First-principles data

At the DFT (PBE) level, RbAu3PI [P3m1, trigonal] shows a calculated smallest direct gap of 0.490 eV.

According to DFT (PBEsol), ScYGa2N4 [Pm] (on the lattice of ScInGa2N4) has a calculated smallest direct gap of 2.530 eV.

According to GW (G₀W₀@PBE), In3Al2BN6 [P31m, trigonal] has a calculated smallest direct gap of 1.432 eV.

According to HSE06 hybrid DFT, stannite Cu2CdSnSe4 [I-42m] has a calculated smallest direct gap of 0.598 eV. Experiment gives Cu2CdSnSe4 (I-42m) a band gap of 0.9 eV.

According to r²SCAN+rVV10, CdZnTe2 [P-3m1, trigonal] has a calculated smallest direct gap of 0.601 eV.

At the r2SCAN meta-GGA level, CsCdI2Br [Pmmm, orthorhombic] shows a calculated smallest direct gap of 1.920 eV.

According to HSE03, BaPbHf2O6 [P4/mmm] has a calculated smallest direct gap of 4.627 eV.

According to HSE06 hybrid DFT, rhombohedral bismuth ferrite (at 1.5 GPa) has a calculated smallest direct gap of 3.291 eV and a largest spin moment on one atom of 4.126 μB. When BiFeO3 (rhombohedrally distorted perovskite, R3c) at ambient pressure is measured, the ordered moment is 4.11 μB (single crystal, for Fe).

At the DFT (PBEsol) level, YIn3N4 [C2/m] shows a calculated smallest direct gap of 0.623 eV.

According to LAK, SnCO4 [Cc, monoclinic] (-1% biaxial strain in the (001) plane) has a calculated smallest direct gap of 3.315 eV.

At the HSE06 hybrid DFT level, WMo2Si6 [C222, orthorhombic] (-4.5% uniaxial strain along [010], other dimensions held) shows a calculated smallest direct gap of 1.058 eV.

According to BLYP, manganese titanate-II (at 4 GPa) has a calculated smallest direct gap of 1.138 eV.

At the DFT (PBEsol) level, a sheet of TeI (-1.5% biaxial strain in its plane) shows a calculated smallest direct gap of 0.758 eV.

At the HSE06+D3(BJ) level, CdHgBe2S4 [P3m1] shows a calculated smallest direct gap of 2.166 eV.

According to GW (G₀W₀@PBE), PbCd2S2Se [P3m1, trigonal] has a calculated smallest direct gap of 2.051 eV.

At the HSE06 hybrid DFT level, wurtzite GaAs [P63mc] (on the lattice of AlAs) shows a calculated smallest direct gap of 1.077 eV. In the lab, unstrained GaAs (zincblende, F-43m) shows a band gap of 1.43 eV.

At the PBE0 level, SnSi2Ge3 [I-4m2, tetragonal] (+1.5% biaxial strain in the (001) plane) shows a calculated smallest direct gap of 1.230 eV.

At the PBEsol+D3 level, As2Te3 [C2/m] (+0.8% uniaxial strain along [100]) (remark: doubtful: the gap is so narrow that the bands may be crossed or inverted) shows a calculated smallest direct gap of 0.397 eV. In experiments on unstrained As2Te3 (monoclinic, C2/m), the band gap is 1.0 eV (0 K).

At the r²SCAN+rVV10 level, post-perovskite sodium magnesium fluoride (started as Cmcm) shows a calculated smallest direct gap of 7.939 eV.

At the DFT-LDA level, Ge2As2Te5 [P-3m1, trigonal] (+1.5% biaxial strain in the (0001) plane) shows a calculated smallest direct gap of 0.321 eV.

At the HSE06 hybrid DFT level, a sheet of CdMgCl4 shows a calculated smallest direct gap of 5.657 eV.

According to r²SCAN+rVV10, BaZnSe2 [P3m1, trigonal] has a calculated smallest direct gap of 1.329 eV.

At the GW (G₀W₀@PBE) level, HfZrS3Se [P3m1, trigonal] (+2% uniaxial strain along [0001], other dimensions held) shows a calculated smallest direct gap of 2.057 eV.

According to HSE06@PBE, Sn3GeSi2N8 [Imm2] (-2.4% biaxial strain in the (010) plane) has a calculated smallest direct gap of 1.904 eV.